crystal & space group & case & observed & theory & remark & result \\
\hline
monoclinic Cu$_{3}$NiPd & C2/c & in the unit cell of PdAuCu$_{3}$ & - & PBEsol & - & density of states within about 0.2 eV of the Fermi level 0.772 states/eV per atom \\
trigonal WHf$_{2}$S$_{2}$Se$_{4}$ & P3m1 & -1.2% uniaxial deformation along [1-100] & - & r²SCAN+rVV10 & - & calculated band gap 0.00 eV \\
Sc4SbTe4 & C2/m & -2% uniaxial strain along [001] & - & HISS & - & volume 27.4 Å³ per atom \\
tetragonal Zn$_{4}$NdBa$_{3}$ & P4/mmm & - & - & PBEsol & - & density of states within about 0.2 eV of the Fermi level 1.319 states/eV per atom; spin polarisation near the Fermi level 43.39 %; largest spin moment on one atom 3.199 μB \\
In2Sb4N3P3 & P3m1 & on the lattice of Ga2Sb4N3P3 & - & HSE06 & - & density of states within about 0.4 eV of the Fermi level 0.311 states/eV per atom \\
orthorhombic CAuClSe & Cmcm & -1% (010) biaxial strain & - & TASK & - & calculated band gap 2.80 eV \\
cubic AlRh$_{7}$ & Fm-3m & -0.75% (001) biaxial strain & - & r2SCAN & - & density 11.41 g/cm³; mean distance to the nearest neighbour 2.665 Å; shortest distance from Rh to its first shell of neighbours 2.665 Å; longest distance from Rh to its first shell of neighbours 2.685 Å; strain normal to the (001) plane 0.740 % \\
MnS2 & Fmm2 & - & MnS2 (Pa-3): volume 18.76 Å³/atom (diffraction) & r²SCAN+D3(BJ) & - & volume 18.3 Å³ per atom \\
trigonal SnGe$_{2}$C & P3m1 & - & - & r2SCAN & doubtful: it includes the strain energy of another functional's geometry & formation energy 1.13 eV per atom \\
FeRh2Ga & P4/mmm & - & - & PBEsol & - & magnetic moment 1.05 μB per atom \\
hexagonal Sn$_{8}$Ir & P-62m & - & - & PET-OMat-S (machine-learned potential) & - & volume 26.6 Å³ per atom \\
Ag5Cu3 & Amm2 & - & - & PBEsol & - & formation energy 0.06 eV per atom \\